Simulation summary

Calculations on a sheet of Bi$_2$InSbTe$_6$ with optB88-vdW yield a theoretical band gap of 0.56 eV.
Measurements on Se (hexagonal, P3121) find a band gap of 1.74 eV (300 K, direct). Calculations on Se (C2/m) with GGA-PBEsol yield a theoretical band gap of 0.00 eV.
With GGA-PBEsol, we obtain for Al5P3As2 (I-4m2) a theoretical band gap of 1.32 eV.
Calculations on W$_2$CoAl$_5$ (P4/mmm) with LDA yield a theoretical band gap of 0.00 eV.
Experiment gives unstrained SnSe2 (CdI2 type (C6), P-3m1) a band gap of 1.0 eV (indirect). With GW (G0W0@PBE), we obtain for CdI2-type stannic selenide (+1% uniaxial strain along [1-100]) a theoretical band gap of 0.66 eV.
In the lab, MgZn2O3 (alloy, P63mc) shows a band gap of 3.99 eV (film, optical transmission). Calculations on MgZn2O3 (Imm2) with HSE06@PBE yield a theoretical band gap of 3.27 eV.
Calculations on a sheet of Zr$_2$N$_2$ClBr with HSE06 yield a theoretical band gap of 2.81 eV.
With WC, we obtain for Cd$_2$SeTe (P-4m2) a theoretical band gap of 0.34 eV.
Calculations on GeBi$_3$SbTe$_7$ (P3m1) (+2.4% biaxial strain in the (0001) plane, other dimensions held) with HSE06@PBE yield a theoretical band gap of 0.80 eV.
Calculations on Li$_2$Be$_2$CS (P4mm) with HSE06@PBE yield a theoretical band gap of 2.33 eV.
With r2SCANh, we obtain for GeSi2 (Imm2) a theoretical band gap of 1.19 eV.
Calculations on W$_3$MoO$_{12}$ (Pmm2) (+1.6% biaxial strain in the (001) plane, other dimensions held) with HSE06 yield a theoretical band gap of 1.39 eV.